DFT results

Compound, Symmetry, Case, measured, Method, Remark, Result
spinel magnesium orthogermanate, -, -, "highest zone-centre phonon = 777 cm⁻¹ (powder, Raman)", r2SCAN meta-GGA, without LO-TO splitting, ω_max(Γ) 771 cm⁻¹
RbLiGa2S4, I-4, "+3% biaxial strain in the (100) plane, other dimensions held", -, HSE06 hybrid DFT, -, mean nearest-neighbour distance 2.468 Å; minimum first-shell distance around Ga 2.295 Å; maximum distance from Ga to its first-shell neighbors 2.349 Å